1. CaMo(BO<sub>3</sub>)<sub>2</sub> in No. 15: r2SCAN+U pressure coefficient of the band gap dE_g/dP -0.1 meV/GPa, calculated hydrostatic deformation potential of the gap (dE_g/dlnV) 0.02 eV, calculated hydrostatic deformation potential of the lowest direct gap (dE/d ln V) -0.69 eV, fractional change in magnetic moment per fractional change in volume 0.10, bulk modulus under hydrostatic loading 111 GPa
2. Y<sub>2</sub>O<sub>3</sub> in No. 11: DFT (r2SCAN) pressure coefficient of the band gap dE_g/dP -10.0 meV/GPa, calculated hydrostatic deformation potential of the gap (dE_g/dlnV) 1.50 eV, calculated hydrostatic deformation potential of the lowest direct gap (dE/d ln V) 1.50 eV, bulk modulus under hydrostatic loading 150 GPa [expt.: Y2O3 (C-type cubic bixbyite, Ia-3): bulk modulus 147 GPa (powder, high-pressure XRD)]
3. Hf<sub>3</sub>O<sub>3</sub>N<sub>2</sub> in No. 8: DFT (r2SCAN) pressure coefficient of the band gap dE_g/dP 3.6 meV/GPa, calculated hydrostatic deformation potential of the gap (dE_g/dlnV) -0.69 eV, calculated hydrostatic deformation potential of the lowest direct gap (dE/d ln V) -0.66 eV, bulk modulus under hydrostatic loading 194 GPa
4. C<sub>18</sub>H<sub>8</sub>CuF<sub>4</sub>N<sub>2</sub>O<sub>4</sub> in No. 2: r2SCAN+rVV10 pressure coefficient of the band gap dE_g/dP 0.8 meV/GPa, calculated hydrostatic deformation potential of the gap (dE_g/dlnV) -0.01 eV, calculated hydrostatic deformation potential of the lowest direct gap (dE/d ln V) 0.01 eV, bulk modulus under hydrostatic loading 15.1 GPa
5. Ba<sub>2</sub>NiF<sub>6</sub> in No. 164: r2SCAN+U pressure coefficient of the band gap dE_g/dP 5.5 meV/GPa, calculated hydrostatic deformation potential of the gap (dE_g/dlnV) -0.44 eV, calculated hydrostatic deformation potential of the lowest direct gap (dE/d ln V) -0.42 eV, fractional change in magnetic moment per fractional change in volume -0.01, bulk modulus under hydrostatic loading 81.1 GPa
6. CaYCuTe<sub>2</sub>Se in No. 63: r2SCAN+rVV10 pressure coefficient of the band gap dE_g/dP -39.9 meV/GPa, calculated hydrostatic deformation potential of the gap (dE_g/dlnV) 2.08 eV, calculated hydrostatic deformation potential of the lowest direct gap (dE/d ln V) 1.50 eV, bulk modulus under hydrostatic loading 52.3 GPa
7. AgInCr<sub>4</sub>S<sub>8</sub> in No. 216: DFT (r2SCAN) pressure coefficient of the band gap dE_g/dP -23.9 meV/GPa, calculated hydrostatic deformation potential of the gap (dE_g/dlnV) 2.11 eV, calculated hydrostatic deformation potential of the lowest direct gap (dE/d ln V) 1.96 eV, fractional change in magnetic moment per fractional change in volume 0.41, bulk modulus under hydrostatic loading 88.4 GPa
8. LiMnVF<sub>6</sub> in No. 102: r2SCAN+U pressure coefficient of the band gap dE_g/dP -5.7 meV/GPa, calculated hydrostatic deformation potential of the gap (dE_g/dlnV) 0.43 eV, calculated hydrostatic deformation potential of the lowest direct gap (dE/d ln V) 0.29 eV, fractional change in magnetic moment per fractional change in volume 0.04, bulk modulus under hydrostatic loading 75.6 GPa
9. Ag<sub>6</sub>W<sub>3</sub>O<sub>8</sub>(TeO<sub>3</sub>)<sub>4</sub> in No. 15: DFT (r2SCAN) pressure coefficient of the band gap dE_g/dP -16.8 meV/GPa, calculated hydrostatic deformation potential of the gap (dE_g/dlnV) 0.86 eV, calculated hydrostatic deformation potential of the lowest direct gap (dE/d ln V) 0.67 eV, bulk modulus under hydrostatic loading 51.1 GPa
10. A-type Eu2O3 in P-3m1: DFT (r2SCAN) pressure coefficient of the band gap dE_g/dP 5.2 meV/GPa, calculated hydrostatic deformation potential of the gap (dE_g/dlnV) -0.65 eV, calculated hydrostatic deformation potential of the lowest direct gap (dE/d ln V) -0.75 eV, fractional change in magnetic moment per fractional change in volume 0.10, bulk modulus under hydrostatic loading 125 GPa [expt.: Eu2O3 (Ia-3): bulk modulus 140 GPa (powder, equation of state)]
11. MgInVO4 in P4122: r2SCAN+U pressure coefficient of the band gap dE_g/dP 8.1 meV/GPa, calculated hydrostatic deformation potential of the gap (dE_g/dlnV) -1.40 eV, calculated hydrostatic deformation potential of the lowest direct gap (dE/d ln V) -1.94 eV, fractional change in magnetic moment per fractional change in volume 0.16, bulk modulus under hydrostatic loading 171 GPa
12. ordered Cd<sub>0.5</sub>Zn<sub>0.5</sub>Se in No. 160: r2SCAN+rVV10 pressure coefficient of the band gap dE_g/dP 39.6 meV/GPa, calculated hydrostatic deformation potential of the gap (dE_g/dlnV) -2.33 eV, calculated hydrostatic deformation potential of the lowest direct gap (dE/d ln V) -2.33 eV, bulk modulus under hydrostatic loading 59.0 GPa
13. ordered Mg<sub>0.5</sub>Zn<sub>0.5</sub>Te in No. 26: r2SCAN+rVV10 pressure coefficient of the band gap dE_g/dP 69.0 meV/GPa, calculated hydrostatic deformation potential of the gap (dE_g/dlnV) -3.07 eV, calculated hydrostatic deformation potential of the lowest direct gap (dE/d ln V) -3.07 eV, bulk modulus under hydrostatic loading 44.4 GPa
14. Sr2Co(BO3)2 in C2/m: r2SCAN+U pressure coefficient of the band gap dE_g/dP -3.9 meV/GPa, calculated hydrostatic deformation potential of the gap (dE_g/dlnV) 0.42 eV, calculated hydrostatic deformation potential of the lowest direct gap (dE/d ln V) 0.45 eV, fractional change in magnetic moment per fractional change in volume 0.00, bulk modulus under hydrostatic loading 106 GPa
15. SrMnIrO<sub>6</sub> in No. 149: r2SCAN+U pressure coefficient of the band gap dE_g/dP -2.4 meV/GPa, calculated hydrostatic deformation potential of the gap (dE_g/dlnV) 0.24 eV, calculated hydrostatic deformation potential of the lowest direct gap (dE/d ln V) 0.11 eV, fractional change in magnetic moment per fractional change in volume 0.35, bulk modulus under hydrostatic loading 100 GPa
16. AgMoF<sub>6</sub> in No. 2: r2SCAN+U pressure coefficient of the band gap dE_g/dP -92.7 meV/GPa, calculated hydrostatic deformation potential of the gap (dE_g/dlnV) 1.26 eV, calculated hydrostatic deformation potential of the lowest direct gap (dE/d ln V) 1.06 eV, fractional change in magnetic moment per fractional change in volume -0.06, bulk modulus under hydrostatic loading 13.6 GPa